tetragonal Ba$_2$O$_6$ScTa (No. 123), -3.6% biaxial strain in (001), no Poisson relaxation by DFT-r2SCAN -> calculated band gap 1.46 eV; vs experiment: unstrained Ba2O6ScTa (Fm-3m): band gap = 4.66 eV (powder, diffuse reflectance)
rhombohedral lead(II) titanate (No. 160) by GW (G0W0 from PBE) -> calculated band gap 3.95 eV
tetragonal strontium gallium tantalate (No. 87), uniaxial strain ∥ [001]: -3% by SCAN -> calculated band gap 4.55 eV
akimotoite (MgSiO3) (R-3) by PW91 -> calculated band gap 5.69 eV; vs experiment: MgSiO3 (enstatite, Pbca): band gap = 8.8 eV (300 K, normal-incidence specular reflectance)
tetragonal hafnium(IV) silicate (No. 109), using the HfTiO$_4$ cell parameters by DFT-PBEsol -> calculated band gap 2.68 eV; vs experiment: unstrained HfSiO4 (amorphous): band gap = 6.0 eV
monoclinic Cd$_3$HgTe$_4$ (No. 6) by PBE+D3(BJ) -> calculated band gap 0.29 eV; vs experiment: Cd0.75Hg0.25Te (alloy, F-43m): optical gap = 1.15 eV (film, electrodeposited as x = 0.72, annealed at 300 C with Hg loss, optical absorption)
tetragonal vanadyl molybdate (No. 85) by DFT-PBEsol -> calculated band gap 0.00 eV; vs experiment: optical gap = 0.9 eV (direct allowed plot, lower of two edges, photoacoustic spectroscopy)
BaFI (P4/nmm), on the lattice of BaFBr by DFT-PBEsol -> calculated band gap 3.31 eV